Relaxed structures from a DFT study of Se on O's site in NbO2 (I41/a)

They can include metastable forms and reference structures, such as a clean host or a free molecule. Learned potentials proposed many of the starting structures, and made any amorphous part.

A periodic cell (Nb32O63Se), relaxed in r2SCAN with forces of up to 0.32 eV/Å left:
96
Lattice="-6.8629 -6.8629 -2.9952 -6.8629 6.8629 -2.9952 0 0 -11.981" pbc="T T T"
O -12.005 0.113 -16.506
O -10.6 -1.97 -15.007
O -10.148 1.837 -14.955
O -7.055 1.801 -15.011
O -6.733 5.084 -14.88
Nb -8.695 -1.707 -14.824
O -5.065 -3.585 -13.716
O -5.098 0.377 -13.686
Nb -8.604 1.917 -13.658
Nb -5.117 -1.653 -13.635
Nb -5.124 4.92 -13.645
O -8.651 -0.129 -13.49
O -8.63 3.832 -13.462
O -8.438 -3.236 -13.418
Se -12.02 0.201 -13.442
O -5.19 2.935 -13.244
Nb -5.319 -5.108 -12.286
Nb -8.445 -1.657 -12.161
Nb -1.819 -1.672 -12.167
O -7.219 -5.069 -11.987
O -3.796 -1.596 -11.965
O -6.438 -1.446 -11.968
Nb -5.356 1.25 -11.961
O -7.251 1.628 -11.988
O -3.278 1.638 -11.977
O -9.942 1.849 -11.991
O -6.486 4.95 -11.995
O -10.375 -1.852 -11.887
Nb -8.379 5.178 -11.827
Nb -1.702 1.616 -10.665
O -5.208 2.803 -10.713
O -5.149 -3.729 -10.554
O -8.449 -3.024 -10.523
O -8.627 -0.322 -10.477
O -1.663 -0.313 -10.451
O -11.995 0.197 -10.486
O -8.647 3.632 -10.53
Nb -8.558 -4.956 -10.307
Nb -5.12 -1.861 -10.304
O -5.097 0.29 -10.326
Nb -8.63 1.615 -10.313
Nb -5.087 4.698 -10.278
O -7.009 -4.955 -9.017
O -10.625 -1.782 -8.985
O -6.655 -1.635 -8.994
O -3.58 -1.645 -9.018
O -7.038 1.749 -9.014
O -3.072 1.794 -9.001
Nb -4.99 1.952 -8.954
O -10.13 1.695 -8.878
O -6.719 4.922 -8.927
Nb -8.712 -1.731 -8.847
Nb -4.989 -4.981 -8.699
Nb -5.133 4.972 -7.671
Nb -5.107 -1.666 -7.644
Nb -8.569 1.906 -7.644
O -8.54 -0.163 -7.526
O -1.596 -0.115 -7.542
O -12.031 0.197 -7.488
O -5.108 0.381 -7.531
O -8.644 3.815 -7.461
O -8.436 -3.211 -7.373
O -5.155 3.007 -7.269
O -5.198 -3.536 -7.165
Nb -1.804 -1.662 -6.164
Nb -5.307 -5.222 -6.053
Nb -8.435 -1.638 -6.147
O -9.934 1.66 -6.058
O -10.42 -1.735 -5.98
O -7.232 1.689 -5.985
O -3.239 1.709 -5.983
O -6.51 5.123 -6.038
O -7.222 -5.187 -5.918
O -3.761 -1.555 -5.944
O -6.467 -1.471 -5.941
Nb -5.307 1.463 -5.895
Nb -11.866 1.609 -5.915
Nb -8.433 5.196 -5.843
Nb -1.676 1.643 -4.66
O -5.185 3.088 -4.707
O -8.512 -3.04 -4.552
O -8.663 3.637 -4.579
O -5.142 -3.76 -4.461
O -8.658 -0.314 -4.472
O -1.608 -0.288 -4.501
Nb -5.129 -1.835 -4.367
Nb -8.615 -4.961 -4.328
O -5.127 0.369 -4.341
Nb -8.624 1.622 -4.337
Nb -5.166 5.078 -4.31
O -7.045 -5.16 -3.094
O -6.668 -1.657 -3.069
O -3.603 -1.606 -3.096
O -3.091 1.834 -3.047
Nb -4.999 2.043 -2.999
O -1.759 -0.127 -1.565

A periodic cell (Nb32O63Se, charge +2), relaxed in r2SCAN with forces of up to 0.36 eV/Å left:
96
Lattice="-6.8629 -6.8629 -2.9952 -6.8629 6.8629 -2.9952 0 0 -11.981" pbc="T T T"
O -12.028 0.116 -16.485
O -10.565 -1.946 -14.979
O -10.155 1.828 -14.952
O -7.064 1.838 -15.039
Nb -8.676 -1.717 -14.875
O -5.103 -3.591 -13.711
Nb -8.609 1.901 -13.669
O -5.108 0.352 -13.65
Nb -5.124 4.939 -13.625
Nb -5.133 -1.676 -13.465
O -8.606 -0.146 -13.508
O -8.63 3.836 -13.466
O -8.406 -3.235 -13.442
Se -12.024 0.203 -13.437
O -5.163 2.955 -13.247
Nb -5.33 -5.102 -12.268
Nb -8.51 -1.67 -12.167
Nb -1.773 -1.688 -12.147
O -7.236 -5.089 -11.983
O -3.8 -1.638 -11.996
O -6.472 -1.528 -11.985
Nb -5.358 1.312 -11.962
O -7.252 1.65 -11.997
O -3.26 1.634 -11.982
O -9.959 1.842 -12.016
O -6.483 4.937 -11.978
O -10.404 -1.862 -11.873
Nb -8.375 5.175 -11.844
Nb -1.687 1.616 -10.672
O -5.158 2.816 -10.688
O -5.159 -3.712 -10.575
O -8.676 3.635 -10.561
O -8.468 -3.026 -10.516
O -8.624 -0.317 -10.516
O -1.656 -0.333 -10.471
O -12.026 0.216 -10.503
O -5.116 0.272 -10.359
Nb -8.573 -4.958 -10.322
Nb -5.124 -1.843 -10.258
Nb -8.64 1.62 -10.325
Nb -5.103 4.711 -10.262
O -7.024 -4.971 -9.035
O -10.625 -1.756 -9.02
O -6.655 -1.627 -8.993
O -3.603 -1.639 -8.977
O -7.042 1.776 -9.04
O -3.078 1.785 -9.032
Nb -8.716 -1.698 -8.854
O -10.146 1.717 -8.893
Nb -4.997 1.927 -8.931
O -6.732 4.915 -8.905
Nb -5.002 -4.941 -8.725
Nb -8.582 1.901 -7.664
Nb -5.135 -1.677 -7.608
Nb -5.145 4.986 -7.65
O -8.519 -0.14 -7.503
O -1.622 -0.134 -7.543
O -11.987 0.195 -7.503
O -5.129 0.369 -7.503
O -8.706 3.826 -7.45
O -8.451 -3.216 -7.421
O -5.159 3.022 -7.264
O -5.234 -3.548 -7.132
Nb -1.767 -1.683 -6.179
Nb -8.494 -1.65 -6.177
Nb -5.318 -5.249 -6.056
O -9.954 1.65 -6.076
O -7.245 1.743 -5.985
O -3.241 1.708 -5.993
O -6.541 5.123 -5.96
O -7.239 -5.231 -5.929
O -10.411 -1.736 -5.893
O -3.761 -1.582 -5.912
O -6.501 -1.486 -5.899
Nb -5.33 1.506 -5.882
Nb -11.881 1.612 -5.903
Nb -8.445 5.185 -5.885
Nb -1.688 1.63 -4.673
O -5.138 3.099 -4.681
O -8.453 -3.051 -4.553
O -8.753 3.662 -4.604
O -5.174 -3.75 -4.46
Nb -5.138 -1.847 -4.508
O -8.601 -0.312 -4.475
O -1.675 -0.315 -4.495
O -5.138 0.352 -4.365
Nb -8.644 1.634 -4.354
Nb -8.617 -4.981 -4.349
Nb -5.107 5.087 -4.304
O -7.051 -5.222 -3.14
O -3.092 1.837 -3.056
O -6.51 -1.655 -2.989
O -3.805 -1.635 -3.022
Nb -5.008 1.991 -2.989
O -6.703 5.066 -2.976
O -1.849 -0.176 -1.573

A periodic cell (Nb32O63Se, charge +1, atomic moments summing to 0.9 μB), relaxed in r2SCAN with forces of up to 0.32 eV/Å left:
96
Lattice="-6.8629 -6.8629 -2.9952 -6.8629 6.8629 -2.9952 0 0 -11.981" pbc="T T T"
O -12.013 0.109 -16.5
O -10.603 -1.974 -15.019
O -7.061 1.801 -15.015
O -10.145 1.85 -14.95
Nb -8.688 -1.698 -14.818
O -5.085 -3.585 -13.718
O -5.117 0.384 -13.687
Nb -8.599 1.917 -13.656
Nb -5.135 -1.658 -13.639
Nb -5.121 4.927 -13.605
O -8.662 -0.123 -13.481
Se -11.999 0.195 -13.45
O -8.603 3.842 -13.467
O -8.44 -3.232 -13.418
O -5.194 2.931 -13.255
Nb -5.316 -5.106 -12.285
Nb -8.45 -1.654 -12.158
Nb -1.822 -1.671 -12.148
O -7.216 -5.068 -11.984
O -3.798 -1.589 -11.983
O -6.441 -1.433 -11.965
Nb -5.355 1.233 -11.952
O -7.246 1.627 -11.984
O -3.276 1.629 -11.979
O -9.941 1.867 -11.99
O -6.486 4.946 -12.007
O -10.39 -1.858 -11.892
Nb -8.392 5.184 -11.818
Nb -1.695 1.62 -10.664
O -5.195 2.799 -10.723
O -5.148 -3.735 -10.556
O -8.452 -3.017 -10.524
O -8.634 -0.324 -10.469
O -1.649 -0.314 -10.452
O -11.99 0.185 -10.482
O -8.637 3.638 -10.515
Nb -8.557 -4.951 -10.306
Nb -5.12 -1.871 -10.31
O -5.094 0.282 -10.317
Nb -8.632 1.617 -10.318
Nb -5.103 4.691 -10.283
O -7.007 -4.955 -9.019
O -10.621 -1.806 -8.971
O -6.649 -1.65 -8.993
O -3.575 -1.655 -9.03
O -7.039 1.748 -9.017
O -3.072 1.795 -9.002
Nb -4.989 1.942 -8.958
O -10.127 1.693 -8.872
O -6.712 4.936 -8.915
Nb -8.695 -1.727 -8.844
Nb -4.992 -4.988 -8.698
Nb -5.133 4.966 -7.661
Nb -5.097 -1.69 -7.648
O -5.109 0.366 -7.553
Nb -8.566 1.911 -7.643
O -8.543 -0.163 -7.521
O -1.594 -0.109 -7.54
O -12.022 0.184 -7.491
O -8.648 3.822 -7.459
O -8.447 -3.208 -7.361
O -5.155 3.001 -7.262
O -5.197 -3.546 -7.156
Nb -1.805 -1.652 -6.159
Nb -5.303 -5.234 -6.052
Nb -8.428 -1.633 -6.136
O -9.937 1.666 -6.063
O -10.447 -1.689 -5.986
O -6.465 -1.456 -5.952
O -7.23 1.695 -5.981
O -3.238 1.706 -5.979
O -6.506 5.11 -6.005
O -7.22 -5.193 -5.912
O -3.763 -1.546 -5.944
Nb -5.307 1.431 -5.929
Nb -11.867 1.606 -5.917
Nb -8.443 5.2 -5.847
Nb -1.676 1.648 -4.659
O -5.181 3.06 -4.69
O -8.531 -3.034 -4.553
O -8.67 3.65 -4.577
O -5.143 -3.759 -4.464
O -8.667 -0.309 -4.471
O -1.609 -0.287 -4.49
Nb -5.133 -1.844 -4.372
Nb -8.614 -4.959 -4.33
O -5.128 0.389 -4.349
Nb -8.627 1.628 -4.339
Nb -5.145 5.07 -4.346
O -7.044 -5.162 -3.102
O -6.675 -1.649 -3.087
O -3.617 -1.597 -3.083
O -3.093 1.829 -3.042
Nb -4.999 2.046 -2.998
O -6.694 5.125 -2.954
O -1.761 -0.138 -1.555

A periodic cell (Nb32O63Se), relaxed in r2SCAN with forces of up to 0.52 eV/Å left:
96
Lattice="-6.8629 -6.8629 -2.9952 -6.8629 6.8629 -2.9952 0 0 -11.981" pbc="T T T"
Nb -11.824 -1.898 -16.532
O -12.037 0.188 -16.483
Nb -8.478 5.17 -15.183
O -7.039 -4.977 -15.048
O -10.642 -1.686 -14.969
O -7.048 1.603 -14.917
O -10.117 1.665 -14.928
Nb -8.663 -1.699 -14.778
O -6.559 5.116 -14.704
Nb -5.145 -1.582 -13.685
Nb -8.585 1.879 -13.633
O -12.025 0.358 -13.5
O -5.16 3.04 -13.488
O -8.542 3.785 -13.476
O -5.136 -3.582 -13.376
O -8.559 -3.224 -13.393
Nb -12.024 -1.572 -13.352
O -8.584 -0.181 -13.414
O -5.123 0.336 -13.433
O -3.636 -1.659 -12.163
Nb -5.291 -5.162 -12.146
Nb -8.457 -1.692 -12.091
O -10.469 -1.697 -12.012
O -6.478 -1.674 -12.01
O -9.925 1.672 -11.996
O -7.23 1.651 -11.981
O -3.25 1.775 -11.991
O -6.472 5.129 -11.99
O -7.213 -5.059 -11.93
Nb -11.852 1.671 -11.803
Nb -5.3 1.685 -11.815
Nb -8.449 5.169 -11.793
Nb -4.95 -1.909 -10.666
Nb -1.695 1.599 -10.649
O -5.125 3.25 -10.553
O -4.982 -3.82 -10.476
O -8.724 -3.003 -10.452
O -1.611 -0.298 -10.481
O -5.023 0.188 -10.473
O -8.542 3.554 -10.532
O -8.704 -0.388 -10.425
O -12.017 0.138 -10.439
Nb -8.578 -4.968 -10.315
Nb -8.584 1.579 -10.303
O -3.526 -1.669 -9.283
Nb -4.994 1.727 -9.146
O -7.01 -4.994 -9.018
O -3.061 1.737 -8.982
O -6.688 5.121 -9.015
O -10.948 -1.773 -8.921
Se -6.608 -1.776 -8.93
O -7.023 1.587 -8.914
O -10.12 1.651 -8.902
Nb -9.074 -1.694 -8.742
Nb -5.164 4.967 -7.746
Nb -4.631 -1.567 -7.565
Nb -8.572 1.867 -7.627
O -1.635 -0.098 -7.515
O -5.18 3.046 -7.461
O -8.56 3.778 -7.475
O -4.94 -3.622 -7.444
O -8.815 -3.246 -7.381
O -8.802 -0.182 -7.392
O -12.132 0.328 -7.431
O -4.964 0.324 -7.448
Nb -5.278 -5.161 -6.162
Nb -1.813 -1.702 -6.182
O -6.551 5.156 -6.211
O -10.727 -1.709 -6.086
Nb -8.361 -1.708 -6.129
O -7.222 -5.046 -5.99
O -6.463 -1.727 -6.027
O -7.219 1.613 -6.027
O -9.969 1.775 -6.001
O -3.258 1.765 -6.014
O -3.732 -1.754 -5.801
Nb -11.887 1.748 -5.828
Nb -5.284 1.702 -5.818
Nb -8.47 5.168 -5.807
O -5.128 -3.801 -4.551
O -5.153 0.14 -4.573
Nb -1.703 1.611 -4.649
O -8.734 -3.009 -4.539
O -8.675 -0.38 -4.532
O -1.712 -0.309 -4.49
O -8.539 3.554 -4.549
Nb -5.571 5.289 -4.481
O -5.284 3.242 -4.437
Nb -8.602 -4.981 -4.337
Nb -5.162 -1.889 -4.325
Nb -8.59 1.58 -4.326
Nb -5.019 1.652 -3.158
O -6.731 -1.737 -3.068
O -3.614 -1.734 -3.034
O -3.11 1.673 -2.976
O -1.694 -0.088 -1.561

A periodic cell (Nb32O63Se, charge +2), relaxed in r2SCAN with forces of up to 0.30 eV/Å left:
96
Lattice="-6.8629 -6.8629 -2.9952 -6.8629 6.8629 -2.9952 0 0 -11.981" pbc="T T T"
O -12.019 0.325 -16.514
Nb -8.493 5.208 -15.169
O -10.657 -1.64 -14.983
O -10.088 1.621 -14.964
O -7.028 -5.008 -14.924
Nb -12.183 1.373 -14.941
O -7.037 1.647 -14.886
Nb -8.671 -1.684 -14.784
O -6.572 5.218 -14.697
Nb -5.134 -1.921 -13.638
O -5.139 0.198 -13.582
Nb -8.581 1.899 -13.633
O -5.17 3.039 -13.464
O -8.557 3.811 -13.491
Nb -5.032 4.946 -13.506
O -8.576 -3.208 -13.411
O -8.553 -0.166 -13.439
O -12.014 0.23 -13.393
O -5.074 -3.871 -13.216
Nb -8.491 -1.673 -12.136
O -3.644 -1.604 -12.139
Nb -5.285 1.399 -12.068
O -7.201 -5.065 -11.955
O -10.432 -1.721 -11.959
O -6.488 -1.66 -11.991
O -9.914 1.706 -12.018
O -3.255 1.781 -11.991
O -6.506 5.174 -11.957
O -7.234 1.653 -11.942
Nb -11.858 1.694 -11.813
Nb -8.5 5.171 -11.807
O -5.205 3.009 -10.754
Nb -4.984 -1.979 -10.679
O -5.026 -3.863 -10.556
Nb -1.734 1.608 -10.634
O -1.679 -0.299 -10.455
O -12.012 0.127 -10.547
O -5.014 0.36 -10.529
O -8.667 -3.021 -10.433
O -8.761 -0.368 -10.393
O -8.599 3.598 -10.427
Nb -8.587 -5.047 -10.279
Nb -8.597 1.656 -10.344
Nb -5.139 4.944 -10.34
O -3.606 -1.671 -9.261
O -6.718 5.153 -9.079
O -7.019 -4.962 -9.005
Nb -9.088 -1.734 -8.99
Se -6.581 -1.516 -8.965
O -7.041 1.566 -8.961
O -3.115 1.831 -8.975
Nb -5.027 2.003 -9.021
O -10.946 -1.755 -8.938
O -10.103 1.596 -8.878
Nb -5.207 4.953 -7.786
O -1.644 -0.072 -7.614
Nb -8.567 1.866 -7.606
O -4.948 -3.6 -7.468
O -8.712 -3.029 -7.471
Nb -4.608 -1.541 -7.499
O -8.797 -0.404 -7.468
O -8.533 3.747 -7.536
O -12.149 0.376 -7.422
O -4.871 0.38 -7.428
O -5.258 3.021 -7.328
Nb -5.248 -5.187 -6.23
Nb -1.826 -1.619 -6.172
O -6.548 5.19 -6.211
O -7.198 -5.007 -5.991
O -10.747 -1.712 -6.02
Nb -8.363 -1.675 -5.987
O -6.487 -1.706 -5.976
O -7.236 1.524 -6.043
O -9.954 1.719 -5.983
O -3.253 1.873 -5.953
Nb -5.289 1.664 -5.764
Nb -8.463 5.183 -5.804
O -3.747 -1.738 -5.733
O -5.119 -3.831 -4.672
O -8.698 -3.013 -4.558
Nb -1.69 1.642 -4.6
O -8.652 -0.362 -4.539
O -1.716 -0.252 -4.466
O -5.148 0.121 -4.451
O -8.517 3.579 -4.536
Nb -5.559 5.33 -4.474
O -5.34 3.263 -4.447
Nb -8.567 -5.016 -4.317
Nb -8.55 1.649 -4.317
Nb -5.155 -1.906 -4.232
Nb -4.999 1.692 -3.168
Nb -5.011 -4.865 -2.987
O -6.749 -1.762 -3.023
O -3.575 -1.758 -2.993
O -3.071 1.793 -2.969
O -1.692 -0.071 -1.589

A periodic cell (Nb32O63Se, charge +1, atomic moments summing to 0.9 μB), relaxed in r2SCAN with forces of up to 0.30 eV/Å left:
96
Lattice="-6.8629 -6.8629 -2.9952 -6.8629 6.8629 -2.9952 0 0 -11.981" pbc="T T T"
O -12.009 0.317 -16.524
Nb -8.489 5.2 -15.166
O -10.658 -1.644 -14.978
Nb -12.182 1.372 -14.954
O -10.094 1.628 -14.97
O -7.027 -5.012 -14.917
O -7.031 1.646 -14.89
Nb -8.669 -1.685 -14.777
O -6.568 5.214 -14.696
Nb -5.13 -1.928 -13.636
O -5.139 0.198 -13.579
Nb -8.58 1.895 -13.647
O -5.167 3.043 -13.468
O -8.552 3.807 -13.48
Nb -5.017 4.951 -13.515
O -8.57 -3.213 -13.39
O -8.557 -0.16 -13.428
O -12.008 0.231 -13.403
O -5.085 -3.87 -13.22
Nb -8.491 -1.67 -12.114
O -3.645 -1.613 -12.127
Nb -5.288 1.401 -12.069
O -7.199 -5.082 -11.959
O -10.438 -1.717 -11.972
O -6.481 -1.646 -11.994
O -9.916 1.713 -12.033
O -7.233 1.658 -11.951
O -3.259 1.779 -12.001
O -6.503 5.181 -11.964
Nb -11.857 1.694 -11.822
Nb -8.498 5.174 -11.797
O -5.203 3.014 -10.76
Nb -4.988 -1.972 -10.667
O -5.039 -3.858 -10.559
O -12.01 0.127 -10.554
Nb -1.738 1.614 -10.646
O -1.682 -0.293 -10.452
O -5.019 0.362 -10.528
O -8.655 -3.007 -10.446
O -8.75 -0.374 -10.398
Nb -8.607 1.615 -10.357
O -8.597 3.591 -10.428
Nb -8.59 -5.011 -10.289
Nb -5.147 4.945 -10.341
O -3.602 -1.674 -9.255
O -6.719 5.161 -9.07
O -7.016 -4.985 -9.019
Se -6.594 -1.511 -8.953
O -7.04 1.586 -8.975
O -3.121 1.831 -8.984
Nb -5.029 2.011 -9.022
O -10.945 -1.748 -8.941
Nb -9.082 -1.745 -8.875
O -10.116 1.638 -8.888
Nb -5.203 4.955 -7.786
O -1.657 -0.065 -7.601
Nb -8.567 1.86 -7.623
O -4.96 -3.595 -7.486
Nb -4.614 -1.533 -7.49
O -8.534 3.754 -7.52
O -8.732 -3.143 -7.419
O -8.819 -0.287 -7.447
O -12.138 0.38 -7.429
O -4.884 0.384 -7.441
O -5.253 3.025 -7.325
Nb -5.25 -5.182 -6.243
Nb -1.828 -1.63 -6.169
O -6.546 5.191 -6.209
Nb -8.344 -1.68 -6.061
O -7.197 -5.035 -5.996
O -10.737 -1.713 -6.038
O -6.461 -1.7 -5.99
O -7.232 1.539 -6.047
O -9.96 1.756 -5.968
O -3.26 1.845 -5.966
Nb -5.29 1.666 -5.762
Nb -8.461 5.177 -5.792
O -3.748 -1.747 -5.727
O -5.143 -3.823 -4.682
Nb -1.689 1.623 -4.619
O -8.686 -2.999 -4.543
O -8.648 -0.379 -4.527
O -1.728 -0.278 -4.454
O -5.149 0.12 -4.451
O -8.509 3.568 -4.525
Nb -5.554 5.331 -4.476
O -5.328 3.264 -4.449
Nb -8.567 -4.988 -4.328
Nb -8.548 1.612 -4.325
Nb -5.155 -1.904 -4.227
Nb -4.996 1.69 -3.167
Nb -5.013 -4.866 -3.002
O -6.745 -1.759 -3.007
O -3.575 -1.756 -2.986
O -3.076 1.758 -2.959
O -1.681 -0.071 -1.568

A periodic cell (Nb32O63Se), relaxed in r2SCAN with forces of up to 0.20 eV/Å left:
96
Lattice="-6.8629 -6.8629 -2.9952 -6.8629 6.8629 -2.9952 0 0 -11.981" pbc="T T T"
Se -11.927 0.231 -16.49
O -7.027 -4.995 -15.004
O -10.647 -1.93 -15.009
O -7.054 1.71 -14.959
O -10.14 1.815 -14.936
Nb -8.722 -1.724 -14.838
Nb -5.103 -1.851 -13.681
Nb -5.12 4.691 -13.718
O -5.141 0.224 -13.585
Nb -8.589 1.874 -13.649
O -8.611 -0.167 -13.485
O -8.532 -3.244 -13.389
O -12.035 0.152 -13.387
O -5.181 2.8 -13.397
O -8.625 3.801 -13.445
O -5.179 -3.756 -13.186
Nb -1.817 -1.705 -12.158
Nb -8.426 -1.677 -12.149
O -7.23 -5.086 -11.972
O -10.412 -1.723 -11.969
Nb -5.326 1.335 -11.99
O -7.228 1.645 -11.953
O -3.269 1.638 -11.992
O -9.95 1.684 -12.036
O -6.471 4.987 -12.029
O -6.458 -1.568 -11.948
O -3.766 -1.65 -11.948
Nb -8.387 5.159 -11.852
Nb -11.864 1.691 -11.838
Nb -5.356 -5.145 -11.583
Nb -1.717 1.617 -10.669
O -5.184 2.979 -10.739
O -8.665 3.614 -10.563
O -8.563 -3.056 -10.519
O -8.619 -0.328 -10.489
O -1.636 -0.329 -10.481
O -12.03 0.141 -10.501
Nb -8.627 -4.992 -10.326
O -5.087 -3.62 -10.313
Nb -5.117 -1.662 -10.31
O -5.113 0.367 -10.312
Nb -8.632 1.599 -10.322
Nb -5.129 4.935 -10.334
O -7.029 -5.129 -9.108
O -6.686 -1.645 -9.051
O -10.644 -1.721 -9.005
O -3.601 -1.62 -8.97
O -7.054 1.775 -9.032
O -3.12 1.779 -9.023
Nb -5.024 2.043 -8.974
O -6.72 5.085 -8.97
O -10.144 1.73 -8.918
Nb -8.7 -1.715 -8.827
Nb -5.13 4.995 -7.711
Nb -5.148 -1.509 -7.598
O -1.678 -0.14 -7.592
Nb -8.594 1.895 -7.649
O -5.189 -3.615 -7.498
O -8.628 -0.148 -7.466
O -12.021 0.427 -7.49
O -5.176 0.426 -7.541
O -8.556 3.822 -7.501
O -8.495 -3.26 -7.436
Nb -12.022 -1.51 -7.372
O -5.15 3.063 -7.285
Nb -5.304 -5.185 -6.217
Nb -8.425 -1.687 -6.162
Nb -1.833 -1.68 -6.184
O -7.216 -5.166 -5.971
O -10.465 -1.899 -6.041
O -3.784 -1.664 -5.978
O -7.265 1.683 -6.011
O -3.284 1.692 -6
O -9.967 1.888 -6.042
O -6.459 5.16 -6.039
O -6.498 -1.649 -5.947
Nb -5.347 1.691 -5.764
Nb -8.414 5.176 -5.834
O -5.185 -3.751 -4.758
Nb -1.695 1.598 -4.678
O -8.577 -3.059 -4.558
O -8.562 3.612 -4.571
O -8.673 -0.338 -4.524
O -1.655 -0.323 -4.499
O -5.169 0.162 -4.46
O -5.184 3.247 -4.515
Nb -8.586 -4.986 -4.333
Nb -5.13 -1.845 -4.287
Nb -8.625 1.61 -4.311
Nb -4.981 1.686 -3.166
O -3.521 -1.652 -3.064
Nb -5.011 -4.646 -3.002
O -6.73 -1.758 -3.016
O -3.06 1.705 -3.007
O -6.692 4.942 -2.96
O -1.621 -0.148 -1.516

A periodic cell (Nb32O63Se, charge +2), relaxed in r2SCAN with forces of up to 0.13 eV/Å left:
96
Lattice="-6.8629 -6.8629 -2.9952 -6.8629 6.8629 -2.9952 0 0 -11.981" pbc="T T T"
Se -11.909 0.223 -16.491
O -7.031 -5.009 -14.974
O -10.651 -1.947 -14.983
Nb -8.725 -1.761 -14.894
O -10.146 1.803 -14.936
O -7.07 1.752 -14.924
O -6.716 4.927 -14.904
Nb -5.089 -1.861 -13.69
Nb -5.147 4.7 -13.691
O -8.611 -0.192 -13.563
O -5.141 0.222 -13.595
Nb -8.626 1.876 -13.601
O -8.708 3.817 -13.468
O -8.491 -3.23 -13.362
O -12.045 0.126 -13.388
O -5.146 2.806 -13.393
O -5.187 -3.763 -13.194
Nb -8.465 -1.654 -12.172
Nb -1.785 -1.686 -12.175
O -10.405 -1.744 -11.989
Nb -5.335 1.339 -12.004
O -9.992 1.636 -12.006
O -7.241 1.643 -11.966
O -6.53 4.981 -12.005
O -7.241 -5.123 -11.938
O -6.45 -1.564 -11.946
O -3.775 -1.627 -11.937
O -3.289 1.626 -11.944
Nb -8.428 5.173 -11.896
Nb -11.951 1.688 -11.831
Nb -5.361 -5.171 -11.578
O -5.207 2.977 -10.739
Nb -1.717 1.643 -10.633
O -8.715 3.615 -10.643
O -8.519 -3.035 -10.504
O -8.546 -0.318 -10.525
O -1.686 -0.326 -10.481
O -11.977 0.112 -10.49
Nb -5.128 -1.687 -10.444
Nb -8.686 -4.99 -10.32
O -5.087 -3.616 -10.331
O -5.103 0.357 -10.331
Nb -8.638 1.645 -10.315
Nb -5.139 4.932 -10.327
O -7.087 -5.143 -9.207
O -6.476 -1.595 -8.963
O -7.045 1.798 -8.994
O -3.103 1.796 -8.983
Nb -5.049 2.019 -8.986
O -10.607 -1.698 -8.931
Nb -8.699 -1.648 -8.902
O -3.79 -1.617 -8.943
O -10.159 1.696 -8.937
O -6.698 5.019 -8.932
Nb -5.102 4.994 -7.693
O -8.36 -3.208 -7.631
O -1.747 -0.172 -7.551
Nb -8.613 1.893 -7.647
Nb -8.441 -5.255 -7.509
O -5.148 -3.589 -7.497
O -8.55 -0.146 -7.459
O -12.051 0.413 -7.498
O -5.112 0.435 -7.505
O -8.59 3.819 -7.474
Nb -12.072 -1.51 -7.37
Nb -5.135 -1.517 -7.392
O -5.016 3.053 -7.285
Nb -5.305 -5.183 -6.237
Nb -8.536 -1.705 -6.195
Nb -1.752 -1.738 -6.187
O -10.5 -1.94 -6.067
O -6.467 5.145 -6.057
O -3.753 -1.653 -5.988
O -6.534 -1.636 -6.006
O -7.252 1.716 -5.99
O -9.981 1.859 -6.034
O -7.232 -5.148 -5.863
O -3.177 1.721 -5.883
Nb -5.35 1.701 -5.784
Nb -8.423 5.188 -5.847
O -5.178 -3.741 -4.769
O -8.563 -3.051 -4.594
O -1.597 -0.31 -4.618
O -8.603 3.624 -4.577
O -8.663 -0.349 -4.549
O -5.168 0.171 -4.475
O -5.204 3.25 -4.527
Nb -8.603 -4.983 -4.271
Nb -5.141 -1.844 -4.286
Nb -8.626 1.614 -4.291
Nb -5.002 1.69 -3.168
O -3.533 -1.601 -3.086
Nb -5.019 -4.649 -3.015
O -6.705 -1.761 -2.981
O -3.051 1.753 -3.022
O -1.658 -0.128 -1.523
